Computed values

Crystal; Space group; System; Theory; Remark; Result; expt.
Y5CN4; R-3m, #166; neutral yttrium monovacancy (VY) (site 1 of 3), supercell of 30 atoms; r2SCAN; -; average DOS within approximately ±0.4 eV of the Fermi level 0.552 states/eV per atom; -
Sc5GeTe4 (100); I4/m, #87; 4.6 Å thick; PBEsol; -; surface energy 0.83 J/m2; -
MoSi2-type Ti2Pd; I4/mmm, #139; lanthanum incorporated on the titanium sublattice (LaTi), doped with 25% lanthanum; HLE17; -; average DOS within approximately ±0.4 eV of the Fermi level 1.314 states/eV per atom; -
IrAl3; P63/mmc; (0001) surface, 3.9 Å film; PBEsol; -; surface energy 1.80 J/m2; -
Cd6S5Se; C2, #5; -; r2SCAN50; -; "calculated largest gap near EF 4.563 eV; calculated energy separation between the highest filled and lowest empty states 4.563 eV"; -
La3Ru; Pnma; Zr substituting for La (site 1 of 2), 4.17% Zr; AM05; -; average DOS within approximately ±0.4 eV of the Fermi level 1.175 states/eV per atom; -
Sc3As2; Pnma, #62; zinc incorporated on the arsenic sublattice (ZnAs) (7-fold site), sublattice concentration 1/16; PBEsol; -; average DOS within approximately ±0.4 eV of the Fermi level 0.842 states/eV per atom; -
InGa3Al3N7; R3m, #160; neutral nitrogen monovacancy (VN) (site 2 of 7), vs. pure elements, 42 atoms/cell; r2SCAN; -; defect formation energy 3.44 eV; -
Sr2VN3 (001); C2/c, #15; 6.1 Å thick; HSE06; -; calculated lowest direct bandgap 2.726 eV; -
FePd3; I4/mmm, #139; nickel incorporated on the iron sublattice (NiFe), sublattice concentration 1/8; r2SCAN; -; "average DOS within approximately ±0.4 eV of the Fermi level 0.746 states/eV per atom; degree of spin polarisation around EF -40.95 %; total spin moment per cell 31.02 Bohr magnetons; highest spin moment of any atom 3.549 Bohr magnetons"; -
NbMoCo5Al; Amm2, #38; -; r2SCAN+rVV10; -; average DOS within approximately ±0.4 eV of the Fermi level 0.807 states/eV per atom; -
Ti3IrO; I4/mcm; Fe substituting for Ir, 1 in 8; r2SCAN; -; average DOS within approximately ±0.4 eV of the Fermi level 0.684 states/eV per atom; -
Y3Sc7; C2/m; (100) surface, 8.3 Å film; HSE06; -; workfunction 3.14 eV; -
InSnVBr6; P312; -; r2SCAN+D3(BJ)-ATM; -; highest spin moment of any atom 2.296 Bohr magnetons; -
La6Ir2CoAu; R3, #146; lithium incorporated on the gold sublattice (LiAu), sublattice concentration 1/4; HSE06; -; substitution energy E_sub 1.61 eV; -
Ru2Co3Ni (11-20); P3m1, #156; 7.8 Å thick; PBEsol; -; "average nearest-neighbor distance 2.401 Å; extent of the slab's atomic coordinates along the surface normal 6.535 Å; smallest interatomic separation 2.330 Å"; -
mullite-type Bi2Al4O9; -; phosphorus incorporated on the oxygen sublattice (PO) (site 2 of 4), sublattice concentration 1/18; HSE06; doubtful: a hybrid seldom loses a moment, so this one has probably kept a false state from its start; "calculated largest gap near EF 2.020 eV; calculated energy separation between the highest filled and lowest empty states 0.000 eV; total spin moment per cell 0.000 Bohr magnetons; highest spin moment of any atom 0.000 Bohr magnetons"; -
6H-SiC; P63mc, #186; beryllium incorporated on the silicon sublattice (BeSi) (site 3 of 3), sublattice concentration 1/24; PBEsol; -; substitution energy E_sub 3.71 eV; -
CaLaPt4In2; P-6m2, #187; -; rev-vdW-DF2; -; average DOS within approximately ±0.4 eV of the Fermi level 0.434 states/eV per atom; -
Y3Ge2Si2 (001); C2/m, #12; 6.7 Å thick; LDA; -; calculated electronic band gap 0.00 eV; -
WRhPt14; P4/mmm, #123; neutral platinum monovacancy (VPt) (site 1 of 5), vs. pure elements, 32 atoms/cell; r2SCAN; -; defect formation energy 0.87 eV; -
Y3AlO6; R-3; neutral Al vacancy (site 1 of 2), 40-atom cell, from the pure elements; r2SCAN; -; defect formation energy 13.65 eV; -
In2SnBi2; C2/m, #12; cadmium incorporated on the indium sublattice (CdIn) (2-fold site), sublattice concentration 1/12; BEEF-vdW; doubtful; average DOS within approximately ±0.4 eV of the Fermi level 0.453 states/eV per atom; -
Cu2InAlS4 (100); I-42m, #121; 5.4 Å thick; PBEsol; -; surface energy 0.81 J/m2; -
KNa2CrO4 (100); I-42m, #121; 14.4 Å thick; EV93; -; magnetization M 0.12 Bohr magnetons per atom; -
BaPdI4O12; P1, #1; -; DD-RSH-CAM; -; "calculated largest gap near EF 5.454 eV; calculated energy separation between the highest filled and lowest empty states 5.454 eV"; band gap 1.97 eV (UV-vis diffuse reflectance)
La2Ag3InAl4; P-4m2, #115; zinc incorporated on the silver sublattice (ZnAg) (5-fold site), sublattice concentration 1/12; r2SCAN; -; average DOS within approximately ±0.4 eV of the Fermi level 0.412 states/eV per atom; -
Zn2SnSe4; I-42m; -; HSE06; -; "lattice parameter along the a axis 5.729 Å; lattice parameter c 11.20 Å"; -
Pd2Ag5; C2/c, #15; -; PBEsol; -; lowest zone-centre optic mode frequency (negative when imaginary) 73.99 1/cm; -
CaIn2SnBi2; Pmc21, #26; -; r2SCAN; -; bulk modulus K 34 GPa; -
Li3AlGa2O6; C2/m, #12; neutral lithium monovacancy (VLi) (site 2 of 2), supercell of 36 atoms; PBEsol+D3; -; "total spin moment per cell 0.993 Bohr magnetons; highest spin moment of any atom 0.070 Bohr magnetons"; -
Ba2Al4Si3Ge; P-4m2, #115; neutral silicon monovacancy (VSi) (5-fold site), vs. pure elements, 30 atoms/cell; LDA; doubtful: it includes the strain energy of another functional's geometry; defect formation energy 1.96 eV; -